Computed values

## Hg5S3Te2 (space group I-4m2, #119)
PET-MAD-S 1.6 (machine-learned potential) results
remark: without LO-TO splitting
top zone-centre optical mode: 244 cm⁻¹

## Mn-In compound MnIn (space group P6/mmm, #191)
DFT-HSE06 results
remark: without LO-TO splitting
top zone-centre optical mode: 231 cm⁻¹

## RuNi2Ge4 (ruthenium nickel germanide) (space group R-3m, #166)
MACE-MPA-0 (machine-learned potential) results
remark: without LO-TO splitting
top zone-centre optical mode: 230 cm⁻¹

## Sr-Sn compound Sr2Sn (space group Fm-3m, #225)
PET-OMAD-S (machine-learned potential) results
remark: without LO-TO splitting
top zone-centre optical mode: 114 cm⁻¹

## Ca3SiO (space group Imma), +1% biaxial strain in the (001) plane
DFT-r2SCAN results
remark: without LO-TO splitting
top zone-centre optical mode: 389 cm⁻¹

## Zr2CuAl (space group Pmmm)
DFT-PBEsol results
remark: without LO-TO splitting
top zone-centre optical mode: 311 cm⁻¹

## K2AcSbS4 (space group P2/m, #10)
DFT-r2SCAN results
remark: without LO-TO splitting
top zone-centre optical mode: 262 cm⁻¹

## Mo2TiSi3 (space group Amm2), +0.75% uniaxial strain along [010]
DFT-HSE06 results
remark: without LO-TO splitting
top zone-centre optical mode: 409 cm⁻¹

## Ag2HgSnS3Se (space group Cm, #8), +2% uniaxial strain along [010], other dimensions held
BEEF-vdW results
remark: without LO-TO splitting
top zone-centre optical mode: 294 cm⁻¹

## MgZrN2 (magnesium zirconium nitride) (space group R-3m, #166)
DFT-PBEsol results
remark: without LO-TO splitting
top zone-centre optical mode: 626 cm⁻¹

## CuSe (copper selenide) (space group Pmmn, #59), on the lattice of CuTe
rVV10 results
remark: without LO-TO splitting
top zone-centre optical mode: 201 cm⁻¹
expt.: unstrained CuSe (hexagonal CuSe, P63/mmc): highest zone-centre phonon = 262 cm⁻¹ (powder, micro-Raman spectroscopy)

## ZrPdCu4 (space group F-43m)
DFT-HSE06 results
remark: without LO-TO splitting
top zone-centre optical mode: 330 cm⁻¹

## GeTe2 (space group P-3m1, #164)
DFT (LDA) results
remark: without LO-TO splitting
top zone-centre optical mode: 167 cm⁻¹

## Ti-Sn compound Ti3Sn (space group Pm-3m, #221)
PET-OMat-S (machine-learned potential) results
remark: without LO-TO splitting
top zone-centre optical mode: 231 cm⁻¹

## Ta-Nb-Al compound TaNbAl4 (space group F-43m, #216)
PET-MAD-S 1.6 (machine-learned potential) results
remark: without LO-TO splitting
top zone-centre optical mode: 579 cm⁻¹

## AlSb (space group F-43m)
optB88-vdW results
remark: without LO-TO splitting
top zone-centre optical mode: 307 cm⁻¹
expt.: highest zone-centre phonon = 319 cm⁻¹ (infrared reststrahlen reflectivity)

## Ir2RhAl3 (space group Cmmm)
MACE-MPA-0 (machine-learned potential) results
remark: without LO-TO splitting
top zone-centre optical mode: 332 cm⁻¹

## Sr-Zn-Bi compound SrZn2Bi2 (space group P-3m1, #164)
DFT-r2SCAN results
remark: without LO-TO splitting
top zone-centre optical mode: 142 cm⁻¹

## Zr2TaNbGe2 (zirconium tantalum niobium germanide) (space group Immm, #71), -3% biaxial strain in the (001) plane
PET-OMat-S (machine-learned potential) results
remark: without LO-TO splitting
top zone-centre optical mode: 300 cm⁻¹

## BaNi2Cu3 (space group P6/mmm)
PET-OMat-S (machine-learned potential) results
remark: without LO-TO splitting
top zone-centre optical mode: 239 cm⁻¹

## BSi2As (space group I-42d, #122), at 1.5 GPa
vdW-DF3-opt2 results
remark: without LO-TO splitting
top zone-centre optical mode: 743 cm⁻¹

## V-Nb-Mo compound VNb2Mo5 (space group I4/mmm, #139)
PET-OMAD-S (machine-learned potential) results
remark: without LO-TO splitting
top zone-centre optical mode: 272 cm⁻¹

## Zr-Ni-Cu-Al compound ZrNiCuAl (space group F-43m, #216), +1.5% biaxial strain in the (001) plane
DFT-PBEsol results
remark: without LO-TO splitting
top zone-centre optical mode: 291 cm⁻¹

## Mn3Zn2Al (space group Cmmm)
PET-OMat-S (machine-learned potential) results
remark: without LO-TO splitting
top zone-centre optical mode: 304 cm⁻¹